F1 Mg5 O12 P3 in P63/m, #176 was studied in DD-RSH-CAM, where its calculated E_gap equals 9.86 eV.
Within r2SCAN, Ge1 Ho1 Si1 in Cmcm, #63 is found to have an E_form of -0.61 eV atom⁻¹.
Within r2SCAN, Ba1 P2 Pd2 in I4/mmm, #139 is found to have an elastic shear modulus of 43 GPa and an E-modulus of 114 GPa.
O6 Pd1 Sr1 Te1 in P312, #149 was studied in HSE06, where its calculated E_gap equals 3.45 eV.
hexagonal GaTe was studied in Boltzmann equation in r²SCAN+rVV10, where its fraction of the phonon thermal conductivity carried by interband tunneling at 300 K (r2SCAN BTE) equals 0.30 %, its r2SCAN Boltzmann-transport lattice thermal conductivity anisotropy (highest/lowest direction) at 300 K equals 10.01, its minimum over directions of the lattice thermal conductivity κl at 300 K from r2SCAN Boltzmann transport equals 1.79 W/(m K), its mean fractional phonon linewidth at T = 300 K from r²SCAN Boltzmann transport calculations equals 0.63 % and its isotropic average of the lattice thermal conductivity tensor at 300 K (Boltzmann transport, r2SCAN meta-GGA) equals 12.54 W/(m K). Experiment gives GaTe (C2/m) a thermal conductivity of 8 W/(m K) (single crystal, 300 K, laser flash).
Within r²SCAN+rVV10, LaDyIn2O6 in Pmn21 is found to have an ε(0) of 20.7.
Within r²SCAN+U, B2 Co1 O6 Sn1 in R-3, #148 is found to have a bulk modulus B0 of 169 GPa.
Within r2SCAN, the Cr8 Re1 (210) surface in I4/mmm, #139 is found to have a γ_surf of 2.85 J/m2.
Al2 Gd3 Ni6 in Im-3m, #229 was studied in r2SCAN, where its atomic volume equals 16.1 Å³/atom. When Al2 Gd3 Ni6 (Im-3m) is measured, the volume is 16.43 Å³/atom (diffraction).
Cd2SeS in P3m1 was studied in r²SCAN+rVV10, where its D_calc equals 5.23 g/cc, its formation energy with respect to competing phases equals 7 meV atom⁻¹ and its cohesive energy equals 2.86 eV atom⁻¹.
Within perturbation theory (r²SCAN), Cu2MgGeTe4 in I-42m (temperature: 900, bands: hse06, carriers: holes, doping: 19) is found to have an electronic contribution to the dielectric constant as entered in AMSET of 12.4.
Within r²SCAN+rVV10, the (100) surface of pyrite-type MgTe2 in Pa-3 is found to have a VBM depth below vacuum of 5.29 eV.
Within r²SCAN+rVV10, Cu1 In2 Y1 in I4/mmm, #139 is found to have a bulk modulus B0 of 75 GPa.
Within r2SCAN, the As1 Pd1 Se1 (100) surface in P213, #198 is found to have a work function φ of 5.04 eV.
As2 S1 Tb3 in C2/m, #12 was studied in r²SCAN+rVV10, where its atomic volume equals 23.4 Å³/atom.
CuAl3Sb2Te2 in P-4m2 was studied in PBEsol, with the gap widened to HSE06's, where its electronic part of the relative permittivity after widening the bandgap to that of HSE06 equals 9.1 and its static dielectric constant with the band gap corrected to the HSE06 value equals 10.6.
SrTb2O4 in Pnma was studied in HSE06 (remark: 4f levels left out), where its calculated E_gap equals 5.16 eV.
Be1 S4 Zn3 in I-42m, #121 (temperature: 600, bands: hse06, carriers: electrons, doping: 19) was studied in strained cells' stresses (r²SCAN+rVV10), where its longitudinal elastic modulus (AMSET input) equals 141 GPa.
Within r²SCAN+rVV10, the (101) surface of PrRhIn4 in Pmma is found to have a work function φ of 3.94 eV.
Ba1 Lu2 O4 in Pnma, #62 was studied in r²SCANh, where its calculated E_gap equals 4.46 eV.
Within r2SCAN, the Fe2 Ni7 (2-1-12) surface in P-31m, #162 is found to have a γ_surf of 2.35 J/m2.
Bi2 Cu1 O4 in P4/ncc, #130 was studied in r2SCAN, where its maximum local magnetic moment equals 0.62 Bohr magnetons, its Js equals 0.00 T and its energy gain of the FM state over the most stable alternative spin configuration equals -11 meV per magnetic atom. As measured, it has an ordered moment of 0.63 μB (for Cu, very low temperature).
B1 Ba3 O3 P1 in P63/mmc, #194 was studied in Boltzmann equation in r²SCAN, where its fraction of the phonon thermal conductivity carried by interband tunneling at 300 K (r2SCAN BTE) equals 8.66 %, its ratio of the largest to the smallest principal lattice thermal conductivity at 300 K calculated with r2SCAN equals 1.2, its lowest directional κL at 300 K (r2SCAN) equals 1.53 W/(m K), its mean fractional phonon linewidth ⟨Γ/ω⟩ at T = 300 K from r²SCAN equals 4.3 % and its isotropic average of the lattice thermal conductivity tensor at 300 K (Boltzmann transport, r2SCAN meta-GGA) equals 1.73 W/(m K).
Within r²SCAN+rVV10, ullmannite-type PdSbTe is found to have an atomic volume of 23.7 Å³/atom. Experimentally, it has a volume of 23.27 Å³/atom (diffraction).
Within Boltzmann equation in the hybrid HSE06, Y2O2(O2) in C2/m is found to have a relative weight of the Wigner coherence term in κ_lat at 300 K (BTE with the HSE06 hybrid functional) of 1.16 %, a lattice thermal conductivity anisotropy ratio κ_max/κ_min at 300 K (BTE, HSE06) of 1.18, a lattice thermal conductivity along the least conductive direction at 300 K (BTE, HSE06) of 15.11 W/(m K), a HSE06 average phonon linewidth-to-frequency ratio at 300 K of 1.2 % and an average lattice thermal conductivity at 300 K from the Boltzmann transport equation (HSE06) of 16.93 W/(m K).
Within r2SCAN, P2 S1 Sc3 in Immm, #71 is found to have an E_form of -1.90 eV atom⁻¹.
Within r²SCAN+rVV10, Ag3 Sb1 Te3 in R-3, #148 is found to have a magnetization M of 0.00 μ_B/atom.
Within r2SCAN, Al8 Co1 Y2 in P4/mmm, #123 is found to have a root-mean-square Fermi speed ⟨v_F²⟩^(1/2) of 6.95 10⁵ m/s, an ωp (E ∥ a) of 5.16 eV, a plasma frequency along the b axis of 5.16 eV and a plasma frequency along the c axis of 2.74 eV.
Al2 O7 Ra4 in P21/c, #14 was studied in r2SCAN, where its E_form equals -2.98 eV atom⁻¹.
Within r2SCAN, Ru1 Sc2 Si2 in C2/m, #12 (spin-orbit: if heavy) is found to have a logarithmic average phonon frequency ω_log of 22.1 meV, a r2SCAN London penetration depth λL in the clean limit, including any SOC correction of 115 nm, an intrinsic coherence length ξ0 (r²SCAN, SOC-corrected where applicable) of 375 nm and an electron–phonon coupling constant times mean square phonon energy (r2SCAN, including any spin–orbit correction) of 302 meV².
Within HSE06, Cl12 Pb7 S1 in R-3, #148 is found to have a calculated E_gap of 3.42 eV.
the Suzuki phase Na6CdCl8 (210) surface was studied in r2SCAN, where its γ_surf equals 0.29 J/m2.